Calculated properties

SnSi4C [No. 44] was studied in r²SCAN+SOC, where its mean atomic volume equals 19 Å³ per atom.
CdCuAgGeS4 [No. 82] was studied in DFT (r2SCAN), where its mean atomic volume equals 21 Å³ per atom.
ordered Cs0.8K0.2F [No. 79] was studied in DFT-PBEsol, where its bulk modulus equals 25 GPa.
Within HISS, Li2Al [Cmmm] is found to have a calculated bandgap energy of 0.0 eV.
Within hybrid DFT (HSE06), Ga4VTa3 [No. 8] is found to have a mean atomic volume of 16 Å³ per atom.
Within DFT-PBEsol, Pb5SnS2Se4 [No. 12] is found to have a mean bond length at the Pb site for 6-fold coordination of 3.013 Å and a mean bond length at the Sn site for 6-fold coordination of 2.974 Å.
ZnCd3Mg2Te6 [No. 115] was studied in optB88-vdW (remark: doubtful: it includes the strain energy of another functional's geometry), where its formation energy equals -0.6 eV/atom.
Within optB88-vdW, 3R-TaS2 (uniaxially strained by -1% along [0001]) is found to have a lowest Γ-point phonon frequency excluding acoustic modes (imaginary reported as negative) of 222.9 1/cm.
Ge3As4 [No. 227] was studied in DFT-PBEsol, where its mean atomic volume equals 22 Å³ per atom.
Within DFT-PBEsol, Ni2RhTa [No. 139] is found to have a second-order elastic constant C33 of 353.9 GPa, a second-order elastic constant C44 of 147.1 GPa, a VRH Poisson's ratio of 0.309, a vL (polycrystal) of 5.584 km/s, a shear sound speed (polycrystalline) of 2.937 km/s and a Debye characteristic temperature from elastic data of 418.6 K.
Within DFT-PBEsol, Ag4Cd [Immm] (remark: without LO-TO splitting) is found to have a highest-frequency Γ mode without LO–TO splitting of 158 1/cm.
GaIn6YN8 [No. 156] was studied in DFT-PBEsol, where its second-order elastic constant C33 equals 224.9 GPa, its second-order elastic constant C44 equals 37.35 GPa, its VRH Poisson's ratio equals 0.340, its vL (polycrystal) equals 5.535 km/s, its shear sound speed (polycrystalline) equals 2.725 km/s and its Debye characteristic temperature from elastic data equals 367.3 K.
PdNb6Ta [No. 200] was studied in BEEF-vdW, where its mean atomic volume equals 18 Å³ per atom.
L12 Co3Ta [No. 221] was studied in PBEsol+DMFT, where its largest local d moment surviving at long times in the paramagnet equals 0.204 Bohr magnetons, its largest equal-time local magnetic moment of any d shell equals 1.438 Bohr magnetons and its ratio of the quasiparticle effective mass to the band mass equals 1.468.
Within SCAN, Cu2InAlS4 [I-42m] is found to have a calculated lowest direct bandgap of 0.859 eV.
InZnRbBr6 [No. 149] was studied in PET-OMAD-S (machine-learned potential), where its Hill shear modulus equals 6.96 GPa, its E_VRH equals 18.23 GPa, its second-order elastic constant C11 equals 33.35 GPa, its second-order elastic constant C12 equals 15.93 GPa, its second-order elastic constant C13 equals 7.57 GPa and its second-order elastic constant C33 equals 21.88 GPa.
SrAgP [P-6m2] was studied in SevenNet-0 (machine-learned potential), where its Hill shear modulus equals 19.86 GPa, its E_VRH equals 53.65 GPa, its second-order elastic constant C11 equals 105.0 GPa, its second-order elastic constant C12 equals 67.47 GPa, its second-order elastic constant C13 equals 32.70 GPa and its second-order elastic constant C33 equals 80.06 GPa.
Within SOGGA11, Sn5Se7 [No. 12] is found to have a calculated bandgap energy of 0.0 eV.
Zn4SSe2Te [I-42m] was studied in PET-OMAD-S (machine-learned potential), where its mean atomic volume equals 23 Å³ per atom.
CaPdCu [Imma] was studied in rev-vdW-DF2, where its calculated bandgap energy equals 0.0 eV.
Within GFN1-xTB (tight binding), ordered Sn0.25Ge0.75 [No. 115] is found to have a mean atomic volume of 26 Å³ per atom.
Al2Ga2Ca [No. 129] was studied in DFT (r2SCAN), where its mean atomic volume equals 20 Å³ per atom. In experiments on Al2Ga2Ca (I4/mmm), the volume is 20.16 Å³/atom (diffraction).
Within DFT-PBEsol, GeO [P213] (remark: without LO-TO splitting) is found to have a highest-frequency Γ mode without LO–TO splitting of 445 1/cm.
In6NP4As [No. 146] ((0001) plane strained biaxially by +1%) was studied in DFT (r2SCAN), where its strain along the (0001) plane normal equals -0.559 %.